DFT results

We ran DFT (PBEsol) on NbNiGe (niobium nickel germanide) (space group P4/nmm) and found that its volume is 14 Å³/atom.
When Ca2Al2Se5 (space group P-3m1) is calculated with SevenNet-l3i5+D3(BJ) (machine-learned potential), the volume is 25 Å³/atom.
When TaZrN2 (tantalum zirconium nitride) (space group P-62m) is calculated with rMS-RPBEl, the volume is 12 Å³/atom.
We ran DFT (r2SCAN) on intermetallic PtAg3 (space group Pm-3m) and found that its volume is 17 Å³/atom.
We ran AM05 on SiO2 (space group P6322) and found that its volume is 16 Å³/atom. In the lab, SiO2 (P3121) shows a volume of 12.62 Å³/atom (diffraction).
We ran Stillinger-Weber (force field) on ordered Hg0.25Zn0.75Te (space group Amm2) and found that its volume is 30 Å³/atom.
When In2GaP3 (space group P3m1) (-0.75% biaxial strain in the (0001) plane) is calculated with PBEsol+D3(BJ), the volume is 23 Å³/atom.
We ran mBEEF on Ba3OS2 (space group P-3m1) (+1.6% uniaxial strain along [1-100]) and found that its volume is 29 Å³/atom.
When ordered Ba0.5Ca0.5S2 (space group P2/c) is calculated with MACE-MPA-0 (machine-learned potential), the volume is 27 Å³/atom.
We ran DFT (r2SCAN) on intermetallic Ni3In (space group P63/mmc) (-1.6% uniaxial strain along [1-100]) and found that its volume is 13 Å³/atom.
When Ge5Si (space group I-4m2) is calculated with hybrid DFT (HSE06), the volume is 22 Å³/atom.
We ran Stillinger-Weber (force field) on ordered Cd0.25Zn0.75Se0.25Te0.75 (space group Amm2) (+1% biaxial strain in the (010) plane) and found that its volume is 29 Å³/atom.
When monoclinic NiP2 (-1.5% biaxial strain in the (010) plane) is calculated with DFT (r2SCAN), the volume is 14 Å³/atom. As measured, unstrained NiP2 (C2/c) has a volume of 14.50 Å³/atom (diffraction).
We ran hybrid DFT (HSE06) on LiCa4B3N6 (space group Im-3m) and found that its volume is 13 Å³/atom. As measured, LiCa4B3N6 (Im-3m) has a volume of 12.86 Å³/atom (diffraction).
When ordered Zn0.25Cd0.25Hg0.5Se0.25S0.5Te0.25 (space group Pm) is calculated with DFT (r2SCAN), the volume is 27 Å³/atom.
When intermetallic Zr2MoAu (space group Fm-3m) is calculated with DFT (LDA), the volume is 18 Å³/atom.
We ran r²SCAN+D3(BJ) on ordered AuPSe0.5S1.5 (space group Cm) and found that its volume is 22 Å³/atom.
When CdZn2Te3 (space group Cc) (-1.5% biaxial strain in the (001) plane) is calculated with bond-order (force field), the volume is 29 Å³/atom.
When PF3 (space group Ama2) (at 1 GPa) is calculated with r²SCAN+D3(BJ) (remark: doubtful), the volume is 16 Å³/atom.
We ran hybrid DFT (HSE06) on PbCd3Te4 (lead cadmium telluride) (space group Cm) and found that its volume is 36 Å³/atom.
We ran SCAN+rVV10 on SbS2 (space group C2/m) (-1% biaxial strain in the (001) plane) and found that its volume is 23 Å³/atom.
When AgMn2InTe4 (silver manganese indium telluride) (space group I-42m) (+1.5% biaxial strain in the (001) plane) is calculated with MS0, the volume is 32 Å³/atom.
When intermetallic Rh2ZnAl (space group P4/mmm) is calculated with DFT (PBEsol), the volume is 13 Å³/atom.
We ran PET-MAD-S 1.6 (machine-learned potential) on intermetallic AuInSn (space group P2/m) and found that its volume is 23 Å³/atom.